Task: estimate the r2SCAN+rVV10 result for CoSe (space group P6₃mc) (under 3 GPa pressure) (remark: doubtful: it includes the strain energy of another functional's geometry).
Answer: relative enthalpy ΔH vs. the P63/mmc polymorph 202.7 meV per atom

Q: What does PET-OMat-S+D3(BJ) (machine-learned potential) give for Y₂O₃ (space group R3m) (remark: without LO-TO splitting)?
A: The highest-frequency Γ mode without LO–TO splitting is 576 cm⁻¹.
Measurements on Y2O3 (Ia-3) find a highest zone-centre phonon of 592 cm⁻¹ (powder, Raman).